| compound | space group | system | lab value | functional | remark | magnetization M [μB/atom] |
|---|---|---|---|---|---|---|
| hexagonal Fe-Co-Ni compound FeCo4Ni | P6/mmm, No. 191 | - | - | r²SCAN | - | 1.81 |
| cubic Fe-Mn-Ni compound Fe2MnNi | Fm-3m, No. 225 | - | - | r²SCAN | - | 2.50 |
| CoPt2Cu3 | Pmmm | +0.5% biaxial strain in the (001) plane | - | r²SCAN-L | - | 0.40 |
| cubic Pb2RuBiO6 (lead ruthenium bismuth oxide) | Fm-3m, No. 225 | - | - | r²SCAN | - | 0.30 |
| cubic Ni-Co-Pb compound Ni2CoPb | F-43m, No. 216 | same cell size and shape as Ni2CoSn | - | DFT-LDA | - | 0.00 |
| hexagonal CrSe (chromium(II) selenide) | P63/mmc, No. 194 | - | - | DFT-LDA | - | 1.32 |
| Ta2MnAu9 | P4/mmm | - | - | LDA (VWN) | - | 0.37 |
| monoclinic NiVO4 (nickel vanadium oxide) | P2/c, No. 13 | uniaxially strained by -0.75% along [010] | - | GGA-PBEsol | - | 0.15 |
| tetragonal Gd2MoO6 (gadolinium molybdenum oxide) | I-42m, No. 121 | - | - | r²SCAN | - | 1.56 |
| trigonal Ru-Rh-Co compound RuRh3Co2 | P3m1, No. 156 | - | - | rSCAN | - | 0.80 |
| RuCo3 | P4/mmm | on the lattice of FeCo3 | - | r²SCAN | - | 1.83 |
| Mn3Si | Fm-3m | +1% uniaxial strain along [111] | - | GGA-PBEsol | doubtful | 0.27 |
| tetragonal CrFe2AuN (chromium iron gold nitride) | P4/mmm, No. 123 | - | - | PBEsol+SOC | - | 1.21 |
| RhCo3Ni2Ga6 | I4/mmm | +3% biaxial strain in the (110) plane, other dimensions held | - | GGA-PBEsol | - | 0.14 |
| trigonal Ti3VSe3Te5 | P3m1, No. 156 | - | - | DFT-LDA | - | 0.06 |
| cubic Mn23C6 (manganese carbide) | Fm-3m, No. 225 | pressure: 6 GPa | - | GGA-PBEsol | doubtful | 0.33 |
| tetragonal KNaMnH6 (potassium sodium manganese hydride) | P4/nmm, No. 129 | - | - | HSE06+SOC | - | 0.33 |
| hexagonal Mn-Ni-Hg compound MnNi6Hg | P-6m2, No. 187 | - | - | r²SCAN-L | - | 0.85 |
| tetragonal Mn2Co4AlGe (manganese cobalt aluminum germanide) | P4/mmm, No. 123 | uniaxially strained by +3% along [001], zero transverse strain | - | GGA-PBEsol | - | 1.13 |
| orthorhombic HfVCr2N2 (hafnium vanadium chromium nitride) | Amm2, No. 38 | - | - | optB86b-vdW | - | 0.21 |
| monoclinic CsGdSeS | P2/m, No. 10 | - | - | DFT-LDA | - | 1.75 |
| TiNb2WSe8 | Pmm2 | - | - | rVV10 | doubtful | 0.09 |
| Fe6CoRh | P-4m2 | - | - | optPBE-vdW | doubtful | 2.17 |
| triclinic C10H22MnN4O16P4 | P-1, No. 2 | pressure: 2.5 GPa | - | r²SCAN+rVV10 | - | 0.09 |
| orthorhombic Mn-Au compound MnAu5 | Cmmm, No. 65 | - | - | HISS | - | 0.80 |
| CrNbO3 | R-3c | - | - | SCAN | - | 1.00 |
| cubic Fe2CoGe (iron cobalt germanide) | F-43m, No. 216 | +2% (110) biaxial strain, out-of-plane dimension fixed | unstrained Fe2CoGe (F-43m): saturation moment per atom 1.25 μB (polycrystal, 5 K, SQUID magnetometry at 5 T) | WC | - | 1.28 |
| LaNiO2 | R-3m | - | - | MGGAC | - | 0.25 |
| tetragonal Cr-Ni-Pd compound CrNiPd6 | P4/mmm, No. 123 | - | - | GGA-PBEsol | not the ground state; doubtful | 0.19 |
| orthorhombic Fe-Cu compound FeCu2 | Fmmm, No. 69 | +1.5% (001) biaxial strain | - | GGA-PBEsol | not the ground state | 0.00 |
| tetragonal Co-Ni-Al compound Co4NiAl3 | P4mm, No. 99 | - | - | WC | - | 0.60 |
| tetragonal Na2MnSnSe4 (sodium manganese tin selenide) | I-4, No. 82 | uniaxially strained by +2.4% along [001], zero transverse strain | - | HSE | - | 0.00 |